Calculated properties

NbIrSi (niobium iridium silicide) (space group Pnma); DFT-HSE06; volume 14.6 Å³ per atom [observed: volume 14.76 Å³/atom (diffraction)]
Cs2Tl3I2Br3 (space group C2/m); DFT-PBEsol; volume 42.5 Å³ per atom
C₃H₆N₈ (space group P1̄), under 2 GPa pressure; r2SCAN+D3(BJ); volume 7.7 Å³ per atom [observed: C3H6N8 (P-1) at ambient pressure: volume 8.57 Å³/atom (150 K, diffraction)]
NbAg4 (space group I4/m); DFT-PBEsol; volume 16.7 Å³ per atom
Mn₂Se₃ (manganese selenide) (space group R3̄); DFT-PBEsol; volume 17.6 Å³ per atom
Sr₂YFeO₆ (strontium yttrium iron oxide) (space group Fm3̄m); DFT-HSE06; volume 12.9 Å³ per atom
NbAsP (space group P2/c); PET-MAD-S 1.6 (machine-learned potential); volume 17.3 Å³ per atom
Zr4PtIn3 (space group P4/mmm); SevenNet-0 (machine-learned potential); volume 21.4 Å³ per atom
C12H10Cl2CdN2O4 (space group P-1); HSE06+D3; volume 11.1 Å³ per atom
SrAg₃ intermetallic (space group P6₃/mmc); MACE-MPA-0 (machine-learned potential); volume 25.4 Å³ per atom
Nb3B4 (space group Immm), +1% biaxial strain in the (100) plane; DFT (LDA); volume 10.3 Å³ per atom [observed: unstrained Nb3B4 (Immm): volume 10.97 Å³/atom (diffraction)]
Ti₃Ru intermetallic (space group Fm3̄m); DFT-PBEsol; volume 15.1 Å³ per atom
CdHgZn₂S₄ (cadmium mercury zinc sulfide) (space group C2); N12; volume 22.0 Å³ per atom
CdHg₃Te₄ (cadmium mercury telluride) (space group I4̄2m), (100) in-plane biaxial strain of +1%; PET-OMAD-S (machine-learned potential); volume 34.7 Å³ per atom
Ta2Ru4NiRh (space group P4/mmm); SevenNet-0 (machine-learned potential); volume 14.5 Å³ per atom
LiCoN (lithium cobalt nitride) (space group Pmn2₁), (010) in-plane biaxial strain of +1.5%; MACE-MPA-0 (machine-learned potential); volume 9.9 Å³ per atom
uranium diarsenide (space group Pnma), (100) in-plane biaxial strain of +1.2%; SevenNet-0 (machine-learned potential); volume 21.5 Å³ per atom [observed: unstrained UAs2 (P4/nmm): volume 21.15 Å³/atom (diffraction)]
NiAlSn intermetallic (space group I4mm); SevenNet-0 (machine-learned potential); volume 17.4 Å³ per atom
platinum (space group R3̄m), (0001) in-plane biaxial strain of -2%; TM; volume 14.8 Å³ per atom [observed: unstrained Pt (Fm-3m): volume 15.08 Å³/atom (diffraction)]
AlGaCo₂Mn₂Ti₂ (space group P4̄m2); DFT-PBEsol; volume 12.1 Å³ per atom
Lu₂AsTe (space group P3m1); DFT-PBEsol; volume 24.3 Å³ per atom
Ni2CoAgIn2 (space group Amm2); DFT-r2SCAN; volume 17.4 Å³ per atom
WC-type tantalum carbide; DFT-PBEsol; volume 11.3 Å³ per atom [observed: TaC (Fm-3m): volume 11.04 Å³/atom (diffraction)]
Pd₂TeSeS₂ (space group P1), ordered P1 structure with 56% unlike-atom pairs; DFT-PBEsol; volume 21.4 Å³ per atom